First-principles data

formula  space group  system  functional  average volume per atom [Å3/atom]  measured
orthorhombic cobalt digermanide (CoGe2)  Cmce, #64  -0.75% biaxial strain in the (001) plane  r²SCAN  14.0  -
tetragonal Au5SiP  P4/mmm, #123  -  r²SCAN  17.8  -
cubic Rb2PoCl6  Fm-3m, #225  -  r²SCAN  31.4  -
orthorhombic distrontium cuprate (Sr2CuO3)  Immm, #71  -1.2% biaxial strain in the (001) plane  PBEsol  13.9  unstrained Sr2CuO3 (Immm): volume = 14.54 Å³/atom (diffraction)
Ca2AgGa  Fm-3m  -  rev-vdW-DF2  24.4  -
ScTi2N3  Immm  -  PBEsol  9.8  -
cubic intermetallic MnRu2Bi  Fm-3m, #225  -  OFR2  15.6  -
Cr3Si-type Ta3Pt  -  -  HSE06  17.2  -